With MACE-MPA-0 (machine-learned potential), we obtain for Pb$_3$SiO$_6$ (space group No. 148) a G$_{VRH}$ of 42.87 GPa, an E$_{Hill}$ of 115.8 GPa, an elastic constant C$_{11}$ of 178.8 GPa, an elastic constant C$_{12}$ of 94.92 GPa, an elastic constant C$_{13}$ of 97.36 GPa and an elastic constant C$_{33}$ of 241.4 GPa. Calculations on Ag$_3$In$_3$Te$_5$Se (space group No. 8) with PET-OMAD-S (machine-learned potential) yield a G$_{VRH}$ of 21.54 GPa, an E$_{Hill}$ of 57.40 GPa, a largest normal-mode wavenumber at the simulation cell's Brillouin-zone center of 136.3 cm^-1, a ΔH$_{mix}$ relative to AgInSe$_2$ (R$\bar{3}$m) and AgInTe$_2$ (R$\bar{3}$m) of 5.453 meV atom⁻¹, a Poisson's ratio (Hill) of 0.332 and an isotropic aggregate V$_P$ of 3.371 km s⁻¹. Calculations on the Ti-Mo-Ni-Au compound TiMoNiAu (space group No. 99) with SevenNet-l3i5 (machine-learned potential) (remark: doubtful: the cell is unstable against strain in DFT) yield a G$_{VRH}$ of 31.15 GPa, an E$_{Hill}$ of 86.99 GPa, an elastic constant C$_{11}$ of 166.6 GPa, an elastic constant C$_{12}$ of 134.1 GPa, an elastic constant C$_{13}$ of 123.4 GPa and an elastic constant C$_{33}$ of 166.2 GPa. Calculations on ZrTi5Zn2In4 (space group I4mm) with PET-OMat-S (machine-learned potential) yield a G$_{VRH}$ of 46.35 GPa, an E$_{Hill}$ of 119.6 GPa, a largest normal-mode wavenumber at the simulation cell's Brillouin-zone center of 248.0 cm^-1, a ΔH$_{mix}$ relative to Zr$_3$ZnIn$_2$ (P4/mmm) and Ti$_3$ZnIn$_2$ (P4/mmm) of 3.829 meV atom⁻¹, a Poisson's ratio (Hill) of 0.290 and an isotropic aggregate V$_P$ of 4.778 km s⁻¹. With MACE-MPA-0 (machine-learned potential), we obtain for Ta2NbWCu2 (space group Cmmm) (remark: doubtful: the cell is unstable against strain in DFT) a G$_{VRH}$ of 43.59 GPa, an E$_{Hill}$ of 121.2 GPa, a Poisson's ratio (Hill) of 0.390, an isotropic aggregate V$_P$ of 4.243 km s⁻¹, a transverse acoustic velocity v$_T$ in polycrystalline form of 1.801 km s⁻¹ and a Debye temperature derived from elastic moduli of 241.7 K. Calculations on YNbSe$_4$ (yttrium niobium selenide) (space group No. 15) with MACE-MPA-0 (machine-learned potential) yield a G$_{VRH}$ of 9.23 GPa, an E$_{Hill}$ of 26.02 GPa, a Poisson's ratio (Hill) of 0.409, an isotropic aggregate V$_P$ of 3.317 km s⁻¹, a transverse acoustic velocity v$_T$ in polycrystalline form of 1.300 km s⁻¹ and a Debye temperature derived from elastic moduli of 149.6 K. Calculations on LuTaO4 (space group Cmcm) with SevenNet-0 (machine-learned potential) yield a G$_{VRH}$ of 32.83 GPa, an E$_{Hill}$ of 84.96 GPa, a Poisson's ratio (Hill) of 0.294, an isotropic aggregate V$_P$ of 3.934 km s⁻¹, a transverse acoustic velocity v$_T$ in polycrystalline form of 2.126 km s⁻¹ and a Debye temperature derived from elastic moduli of 280.4 K. Calculations on Cd$_2$InPN$_4$ (space group No. 31) with PET-OMat-S (machine-learned potential) yield a G$_{VRH}$ of 58.19 GPa, an E$_{Hill}$ of 152.0 GPa, a largest normal-mode wavenumber at the simulation cell's Brillouin-zone center of 861.8 cm^-1, a Poisson's ratio (Hill) of 0.306, an isotropic aggregate V$_P$ of 5.712 km s⁻¹ and a transverse acoustic velocity v$_T$ in polycrystalline form of 3.017 km s⁻¹. Calculations on the Ta-Ti-Al compound Ta$_2$TiAl$_9$ (space group No. 69) with MACE-MPA-0 (machine-learned potential) yield a G$_{VRH}$ of 106.3 GPa, an E$_{Hill}$ of 258.5 GPa, a Poisson's ratio (Hill) of 0.216, an isotropic aggregate V$_P$ of 7.065 km s⁻¹, a transverse acoustic velocity v$_T$ in polycrystalline form of 4.252 km s⁻¹ and a Debye temperature derived from elastic moduli of 563.2 K. With PET-OMat-S (machine-learned potential), we obtain for Ta4SiC2As (space group P-6m2) a G$_{VRH}$ of 115.2 GPa, an E$_{Hill}$ of 292.0 GPa, an elastic constant C$_{11}$ of 313.8 GPa, an elastic constant C$_{12}$ of 104.0 GPa, an elastic constant C$_{13}$ of 178.7 GPa and an elastic constant C$_{33}$ of 363.2 GPa. With PET-OMat-S (machine-learned potential), we obtain for the Zn-Pd-Al compound ZnPd$_5$Al$_4$ (space group No. 123) a G$_{VRH}$ of 44.01 GPa, an E$_{Hill}$ of 119.9 GPa, an elastic constant C$_{11}$ of 173.7 GPa, an elastic constant C$_{12}$ of 133.3 GPa, an elastic constant C$_{13}$ of 131.6 GPa and an elastic constant C$_{33}$ of 166.5 GPa. With r²SCAN, we obtain for erbium dialuminide (space group No. 191) a G$_{VRH}$ of 68.63 GPa, an E$_{Hill}$ of 158.3 GPa, an elastic constant C$_{11}$ of 186.3 GPa, an elastic constant C$_{12}$ of 33.69 GPa, an elastic constant C$_{13}$ of 43.58 GPa and an elastic constant C$_{33}$ of 96.89 GPa. With MACE-MPA-0 (machine-learned potential), we obtain for lithium potassium sulfate (space group No. 216) a G$_{VRH}$ of 10.27 GPa, an E$_{Hill}$ of 28.66 GPa, an elastic constant C$_{11}$ of 48.00 GPa, an elastic constant C$_{12}$ of 44.09 GPa, an elastic constant C$_{44}$ of 25.64 GPa and a Poisson's ratio (Hill) of 0.395. Calculations on WV$_2$B$_6$ (tungsten vanadium boride) (space group No. 191) with PET-OMAD-S (machine-learned potential) yield a G$_{VRH}$ of 177.6 GPa, an E$_{Hill}$ of 437.6 GPa, an elastic constant C$_{11}$ of 557.5 GPa, an elastic constant C$_{12}$ of 80.05 GPa, an elastic constant C$_{13}$ of 208.1 GPa and an elastic constant C$_{33}$ of 354.4 GPa. With PET-OMat-S (machine-learned potential), we obtain for Ti$_2$SiSn (space group No. 119) a G$_{VRH}$ of 51.89 GPa, an E$_{Hill}$ of 135.8 GPa, an elastic constant C$_{11}$ of 178.3 GPa, an elastic constant C$_{12}$ of 147.7 GPa, an elastic constant C$_{13}$ of 50.31 GPa and an elastic constant C$_{33}$ of 215.6 GPa. Calculations on Ga$_5$P$_4$As (space group No. 44) with GFN1-xTB (tight binding) yield a G$_{VRH}$ of 37.42 GPa, an E$_{Hill}$ of 94.55 GPa, a Poisson's ratio (Hill) of 0.263, an empirically estimated Vickers hardness of 5.651 GPa, an isotropic aggregate V$_P$ of 5.399 km s⁻¹ and a transverse acoustic velocity v$_T$ in polycrystalline form of 3.061 km s⁻¹. With GGA-PBEsol, we obtain for zircon-type lutetium phosphate a G$_{VRH}$ of 72.15 GPa, an E$_{Hill}$ of 187.7 GPa, an elastic constant C$_{11}$ of 293.8 GPa, an elastic constant C$_{12}$ of 32.66 GPa, an elastic constant C$_{13}$ of 104.1 GPa and an elastic constant C$_{33}$ of 381.8 GPa. When it is measured, the shear modulus is 73.3 GPa (Hill average of elastic constants measured by Brillouin scattering), the Young's modulus is 192.1 GPa (Hill average of elastic constants measured by Brillouin scattering), the C11 is 320 GPa (Brillouin scattering), the C12 is 36 GPa (Brillouin scattering), the C13 is 115 GPa (Brillouin scattering) and the C33 is 382 GPa (Brillouin scattering). With PET-MAD-S 1.6 (machine-learned potential), we obtain for Ag3Tl3Te5Se (space group Cm) a G$_{VRH}$ of 17.10 GPa, an E$_{Hill}$ of 45.48 GPa, a largest normal-mode wavenumber at the simulation cell's Brillouin-zone center of 128.3 cm^-1, a ΔH$_{mix}$ relative to AgTlSe$_2$ (R$\bar{3}$m) and AgTlTe$_2$ (R$\bar{3}$m) of 1.292 meV atom⁻¹, a Poisson's ratio (Hill) of 0.330 and an isotropic aggregate V$_P$ of 2.847 km s⁻¹. With PET-OMat-S (machine-learned potential), we obtain for RbNaMg2Bi2 (space group P4mm) a G$_{VRH}$ of 8.41 GPa, an E$_{Hill}$ of 21.20 GPa, an elastic constant C$_{11}$ of 42.90 GPa, an elastic constant C$_{12}$ of 7.29 GPa, an elastic constant C$_{13}$ of 8.40 GPa and an elastic constant C$_{33}$ of 14.59 GPa. Calculations on Al$_4$BAs$_3$Sb$_2$ (space group No. 160) with PET-OMat-S (machine-learned potential) yield a G$_{VRH}$ of 30.55 GPa, an E$_{Hill}$ of 78.37 GPa, an elastic constant C$_{11}$ of 94.87 GPa, an elastic constant C$_{12}$ of 38.13 GPa, an elastic constant C$_{13}$ of 35.94 GPa and an elastic constant C$_{33}$ of 136.8 GPa. Calculations on La2YScO6 (space group P-6m2) with MACE-MPA-0+D3(BJ) (machine-learned potential) yield a G$_{VRH}$ of 33.73 GPa, an E$_{Hill}$ of 91.58 GPa, an elastic constant C$_{11}$ of 150.7 GPa, an elastic constant C$_{12}$ of 104.5 GPa, an elastic constant C$_{13}$ of 46.37 GPa and an elastic constant C$_{33}$ of 277.4 GPa. With GGA-PBEsol, we obtain for In$_3$BP$_4$ (space group No. 115) a G$_{VRH}$ of 36.82 GPa, an E$_{Hill}$ of 95.64 GPa, an elastic constant C$_{11}$ of 128.0 GPa, an elastic constant C$_{12}$ of 40.33 GPa and an elastic constant C$_{13}$ of 62.01 GPa. Calculations on BaCu$_2$InS$_4$ (barium copper indium sulfide) (space group No. 121) with PET-OMAD-S (machine-learned potential) yield a G$_{VRH}$ of 21.91 GPa, an E$_{Hill}$ of 58.62 GPa, an elastic constant C$_{11}$ of 114.2 GPa, an elastic constant C$_{12}$ of 64.94 GPa, an elastic constant C$_{13}$ of 41.77 GPa and an elastic constant C$_{33}$ of 60.91 GPa. With PET-MAD-S 1.6 (machine-learned potential), we obtain for IrCuIn2 (space group Pmmm) a G$_{VRH}$ of 45.57 GPa, an E$_{Hill}$ of 122.7 GPa, a Poisson's ratio (Hill) of 0.346, an isotropic aggregate V$_P$ of 3.992 km s⁻¹, a transverse acoustic velocity v$_T$ in polycrystalline form of 1.938 km s⁻¹ and a Debye temperature derived from elastic moduli of 254.1 K. Calculations on Cd$_2$ZnSeTe$_2$ (space group No. 44) with Stillinger-Weber (force field) yield a G$_{VRH}$ of 23.45 GPa, an E$_{Hill}$ of 60.94 GPa, a Poisson's ratio (Hill) of 0.299, an isotropic aggregate V$_P$ of 3.765 km s⁻¹, a transverse acoustic velocity v$_T$ in polycrystalline form of 2.015 km s⁻¹ and a Debye temperature derived from elastic moduli of 215.8 K. With SevenNet-l3i5 (machine-learned potential), we obtain for Sn$_4$GeSi$_3$ (space group No. 160) a G$_{VRH}$ of 16.09 GPa, an E$_{Hill}$ of 44.18 GPa, an elastic constant C$_{11}$ of 79.04 GPa, an elastic constant C$_{12}$ of 43.60 GPa, an elastic constant C$_{13}$ of 46.61 GPa and an elastic constant C$_{33}$ of 93.05 GPa. With PET-MAD-S 1.6 (machine-learned potential), we obtain for the Hf-Pd-Al compound HfPd$_2$Al (space group No. 194) a G$_{VRH}$ of 61.75 GPa, an E$_{Hill}$ of 164.0 GPa, an elastic constant C$_{11}$ of 250.5 GPa, an elastic constant C$_{12}$ of 120.5 GPa, an elastic constant C$_{13}$ of 103.1 GPa and an elastic constant C$_{33}$ of 275.5 GPa. Calculations on BaWO4 (space group I41/amd) with GGA-PBEsol yield a G$_{VRH}$ of 15.33 GPa, an E$_{Hill}$ of 42.24 GPa, a total energy with respect to the I41/a structure of 31.95 meV atom⁻¹, a Poisson's ratio (Hill) of 0.378 and an isotropic aggregate V$_P$ of 3.728 km s⁻¹. With GGA-PBEsol, we obtain for SrCaSb2O4Cl2 (space group Amm2) a G$_{VRH}$ of 20.30 GPa, an E$_{Hill}$ of 54.14 GPa, a Poisson's ratio (Hill) of 0.334, an isotropic aggregate V$_P$ of 4.134 km s⁻¹ and a transverse acoustic velocity v$_T$ in polycrystalline form of 2.064 km s⁻¹. With MACE-MPA-0 (machine-learned potential), we obtain for CuAgAl$_2$S$_2$Se$_2$ (space group No. 1) a G$_{VRH}$ of 21.59 GPa, an E$_{Hill}$ of 57.91 GPa, a Poisson's ratio (Hill) of 0.341, an isotropic aggregate V$_P$ of 4.606 km s⁻¹, a transverse acoustic velocity v$_T$ in polycrystalline form of 2.261 km s⁻¹ and a Debye temperature derived from elastic moduli of 269.8 K. With DFT-LDA, we obtain for K$_2$AsF$_5$ (space group No. 107) a G$_{VRH}$ of 11.21 GPa, an E$_{Hill}$ of 29.57 GPa, an elastic constant C$_{11}$ of 45.25 GPa, an elastic constant C$_{12}$ of 17.02 GPa and an elastic constant C$_{13}$ of 19.70 GPa. With PET-OMAD-S (machine-learned potential), we obtain for In$_4$Ga$_2$As$_3$PSb$_2$ (space group No. 1) a G$_{VRH}$ of 25.34 GPa, an E$_{Hill}$ of 65.55 GPa, a largest normal-mode wavenumber at the simulation cell's Brillouin-zone center of 327.7 cm^-1, a ΔH$_{mix}$ relative to In$_2$GaAs$_2$Sb (Cm) and In$_2$GaP$_2$Sb (Cm) of -1.045 meV atom⁻¹, a Poisson's ratio (Hill) of 0.293 and an empirically estimated Vickers hardness of 3.827 GPa.